Calculated properties

crystal; space group; system; theory; remark; result; measured
Sr2RhAuC; P4/mmm; -; HSE06; -; "DOS within ~0.4 eV of E_F 0.276 states/eV per atom; Hill shear modulus 33.63 GPa; VRH-averaged elastic modulus E 86.28 GPa; single-crystal elastic constant C11 109.5 GPa; single-crystal elastic constant C12 23.50 GPa; single-crystal elastic constant C13 19.11 GPa"; -
SrCu3; P63/mmc; (10-10) surface, slab thickness = 10.8 Å; r2SCAN; -; "mean nearest-neighbour (NN) spacing 2.562 Å; distance between the top and bottom atomic planes of the slab 9.418 Å; smallest interatomic separation 2.401 Å"; -
La2TaN3O; Immm; neutral tantalum self-interstitial, supercell size: 35 atoms, reference: pure elements; HSE06; doubtful: it includes the strain energy of another functional's geometry; defect formation enthalpy ΔH_f 4.44 eV; -
MgScNi; P31m; nickel-site copper (9-fold site), 1 of 9 replaced; r2SCAN; -; DOS within ~0.4 eV of E_F 0.798 states/eV per atom; -
Sr2SnO4 (strontium orthostannate); Cmce; (110) surface, slab thickness = 7.8 Å; HSE06; -; theoretical minimum direct band gap 4.031 eV; bulk Sr2SnO4 (Cmce): optical gap 4.6 eV (roughly, at an unstated temperature, by optical absorption)
BaMg2AgZn; I4mm; -; PBEsol; -; ΔH_f -0.18 eV per atom; -
Ni3Pd3AgBi; Amm2; -; r2SCAN; -; mean interatomic distance between nickel and its 12 nearest neighbouring atoms 2.744 Å; -
Co2CuAg4Al; P4mm; -; MACE-MPA-0 (machine-learned potential); -; compression modulus 108 GPa; -
Hf2AsP; R3m; neutral interstitial carbon atom, supercell size: 52 atoms, reference: pure elements; r2SCAN; -; defect formation enthalpy ΔH_f 2.85 eV; -
Ti4Co7Ge6; Im-3m; Nb substituting for Ti, 1 in 8; HSE06; -; substitution energy 0.96 eV; -
Sr2MnZnO2S2; Cm; zinc-site gallium, 1 of 4 replaced; HSE06; doubtful; "theoretical maximum bandgap in the neighbourhood of the Fermi energy 1.674 eV; net spin magnetisation per cell 0.500 μ_B; maximum local spin moment 4.392 μ_B"; -
TiMoS2Se2; P3m1; sulfur-site chlorine (next to 3 Ti), 1 of 8 replaced; r²SCAN+D3(BJ); -; "cell parameter a 3.309 Å; c lattice constant 12.56 Å; average distance from the dopant site to its 3 nearest neighbors 2.515 Å; volume change per atom 0.193 %"; -
ScTiPd2; P4/mmm; (110) surface, slab thickness = 6.7 Å; SOGGA; -; DOS within ~0.2 eV of E_F 0.918 states/eV per atom; -
RhCo2Ni2Al5; P4/mmm; (110) surface, slab thickness = 4.0 Å; HSE06; -; vacuum work function 4.69 eV; -
CuO2F2; C2/m; -; r²SCAN+D3(BJ)-ATM; -; maximum local spin moment 0.777 μ_B; -
CsHg2TlSe4; I222; -; CAM-B3LYP; -; theoretical VBM–CBM gap 4.60 eV; -
In4Se3S2; C2/m; -; PBEsol; -; DOS within ~0.4 eV of E_F 0.244 states/eV per atom; -
Zr2MoGe2; P4/mbm; -; v2-sregTM; -; DOS within ~0.4 eV of E_F 0.379 states/eV per atom; -
Fe6PtNi5; Cmmm; neutral iron vacancy defect (next to 4 Fe, 6 Ni and 2 Pt), supercell size: 36 atoms, reference: pure elements; optPBE-vdW; doubtful: it includes the strain energy of another functional's geometry; defect formation enthalpy ΔH_f 1.52 eV; -
KRuO3; P21/c; (010) surface, slab thickness = 8.2 Å; N12-SX; doubtful; electron affinity χ 3.05 eV; -
Cs2CaMnF6; Fm-3m; fluorine-site chlorine, 1 of 18 replaced; PBEsol; -; substitution energy 2.39 eV; -
Co5GaC2; Immm; -; PBEsol+DMFT; not the ground state; theoretical VBM–CBM gap 0.00 eV; -
Mg4Pt5Al; P4/mmm; (101) surface, 8.6 Å film; r2SCAN; -; surface energy σ 1.80 J/m²; -
Pt2GeSi2; P21/m; (100) surface, slab thickness = 11.9 Å; PBEsol; -; DOS within ~0.2 eV of E_F 0.428 states/eV per atom; -
M-type gadolinium tantalate; -; oxygen-site phosphorus (3-fold site), 1 of 16 replaced; PBEsol; -; "net spin magnetisation per cell 29 μ_B; maximum local spin moment 6.874 μ_B"; -
Ir2RhCo3; P3m1; -; PBEsol; -; magnetic moment 0.87 Bohr magnetons per atom; -
HgGeS; -; (11-20) film, about 9 Å thick, with Si for the outermost Ge; HSE06; -; theoretical minimum direct band gap 1.305 eV; -
La2Rh3Ge; R-3m; neutral rhodium vacancy defect, supercell size: 24 atoms, reference: pure elements; HSE06; doubtful: it includes the strain energy of another functional's geometry; defect formation enthalpy ΔH_f 2.30 eV; -
Pd9Au2Zn; P4/mmm; palladium-site copper (site 1 of 4), 1 of 18 replaced; HSE06; doubtful: it includes the strain energy of another functional's geometry; substitution energy -0.21 eV; -
InGa5AlSb7; Cm; neutral antimony vacancy defect (site 7 of 7), supercell size: 28 atoms, reference: pure elements; r²SCAN+SOC; doubtful: it includes the strain energy of another functional's geometry; defect formation enthalpy ΔH_f 3.12 eV; -
TaW7; P-4m2; neutral interstitial hydrogen atom, 32-atom cell, W-rich growth conditions; PBEsol; -; defect formation enthalpy ΔH_f 0.08 eV; -
CaPtPb2O6; Cmmm; neutral calcium-on-lead antisite, supercell size: 30 atoms, reference: pure elements; PET-OMAD-S (machine-learned potential); -; defect formation enthalpy ΔH_f -3.49 eV; -